Simulation summary

Formula & Space group & System & experiment & Method & Remark & Ionization energy [eV] \\
\hline
Cd3Zn3TeS2Se3 & P31m & (10-10) surface, 18.9 Å film & - & r²SCAN & - & 5.84 \\
ordered In0.5Al0.5N & I-42d, no. 122 & (110) slab, 10.0 Å film & - & PBE0@PBE & - & 6.54 \\
Janus SnSSe & - & nanosheet, 1 layer & - & PBE+D3(BJ) & doubtful & 6.30 \\
Sn2PbSe3 & P-3m1, no. 164 & (11-20) slab, 4.2 Å film & - & PBEsol & - & 4.72 \\
MgZnTe2 & R3m & (11-20) surface, 6.6 Å film & - & PW91 & - & 5.46 \\
Hf2N2O & I4/mmm, no. 139 & (101) slab, 11.2 Å film & - & HSE06@PBE & - & 5.75 \\
PdPtK4 & R-3m, no. 166 & (11-20) slab, 10.7 Å film & - & PBEsol & - & 2.98 \\
ordered Mg0.5Zn0.5Se & P63mc, no. 186 & (10-10) slab, 7.2 Å film & - & PBE & - & 5.93 \\
LaSbO4 & Pbcn, no. 60 & (010) slab, 12.9 Å film & - & r²SCAN+D3(BJ) & - & 5.46 \\
SrCaTi2O6 & I-42m & (100) surface, 8.2 Å film & - & r²SCAN & - & 6.39 \\
ZnTe & - & (110) slab, 6.6 Å film & ionisation energy 5.76 eV ((110) face) & PBEsol & - & 5.31 \\
GeI2 & R-3m, no. 166 & nanosheet, 3 layers & - & LDA & - & 5.74 \\
Zn2CdSSe2 & P3m1, no. 156 & (11-20) slab, 8.1 Å film & - & PBEsol & - & 5.81 \\
InAlO3 & P63/mmc, no. 194 & (10-10) slab, 8.5 Å film & - & PBEsol & - & 5.78 \\
zinc-blende HfC & F-43m & (110) surface, 7.1 Å film & - & revTPSS & - & 3.29 \\
AlBAsSb & R3m & (11-20) surface, 7.8 Å film & - & revPBE & - & 4.89 \\
MoW2S4Se2 & - & nanosheet & - & LDA & doubtful & 6.07 \\
ordered PbSe0.5S0.5 & P4/mmm, no. 123 & (110) slab, 9.2 Å film & - & PBE & - & 4.42 \\
ZrGeO4 & I41/a & (001) surface, 10.5 Å film & - & HSE06 & - & 8.73 \\
MoSTe & - & sheet & - & PBEsol & doubtful & 4.50 \\
Ag3Br2I & I4/mmm, no. 139 & (110) slab, 11.6 Å film & - & PBE+D3 & - & 5.22 \\
alpha-quartz GeO2 & - & (0001) slab, 7.7 Å film & - & r²SCAN & - & 8.65 \\
wurtzite CdSe & - & (10-10) slab, 14.9 Å film & CdSe (P63mc): ionisation energy 6.62 eV (photoemission) & HSE06 & - & 6.22 \\
NaSb & P21/c, no. 14 & (001) slab, 5.5 Å film & - & PBEsol & - & 3.67 \\